When Al4SiGe3P4 in Cm, No. 8 (-2% isotropic strain within the (001) plane) is calculated with DFT-HSE06, the calculated band gap is 1.1 eV.
In the lab, KZn2BO3Cl2 (R32) shows an optical gap of 6.42 eV (UV absorption edge). When KZn2BO3Cl2 in R32 is calculated with DD-RSH-CAM, the calculated band gap is 8.6 eV.
We ran DFT-r2SCAN on intermetallic Ni2CuIn in I-4m2, No. 119 and found that its calculated band gap is 0.0 eV.
We ran DFT-PBEsol on Be2PN3 in Cmc2_1, No. 36 (at a pressure of 5 GPa) (remark: without LO-TO splitting) and found that its highest zone-center phonon frequency is 1033 cm⁻¹.